Computed values

According to DFT (PBEsol), aluminum indium gallium arsenide (Al2InGa3As6) in P31m (+1.6% biaxial strain in the (0001) plane) (remark: doubtful: the gap is so narrow that the bands may be inverted) has an effective mass of electrons of 0.03 m0.

At the PBE+U level, CoIO4 in Pnma shows a cell length a of 10.72 angstrom, a unit-cell parameter b of 5.942 angstrom and a length of lattice vector c of 5.350 angstrom.

At the r2SCAN meta-GGA level, stannite-type Cu2GeHgS4 shows a mean atomic volume of 19.9 A^3/atom. Experimentally, Cu2GeHgS4 (I-42m) has a volume of 19.84 Å³/atom (diffraction).

According to PET-OMat-S (machine-learned potential), the Ru-Ni compound Ru11Ni in P-6m2 has a G_VRH of 161.6 GPa, an E_VRH of 407.3 GPa, an elastic constant C11 of 512.6 GPa, an elastic constant C12 of 168.6 GPa, an elastic constant C13 of 158.1 GPa and an elastic constant C33 of 556.7 GPa.

At the PET-OMat-S (machine-learned potential) level, Cu2SSe in P3m1 (+1.5% biaxial strain in the (0001) plane) shows a mean atomic volume of 19.0 A^3/atom.

At the DFT (PBEsol) level, S3TeZn4 in P3m1 shows a formation energy of -0.65 eV/atom.

According to AM05, the Th-Pd-Sn compound ThPdSn in F-43m (remark: without LO-TO splitting) has a maximum zone-center phonon frequency (no LO-TO splitting) of 140 cm⁻¹.

At the vdW-DF-C09 level, PtS2Se2Ti in C2/m (on the lattice of SnPtS2Se2) shows a DOS within ~0.2 eV of EF of 0.329 states/eV per atom.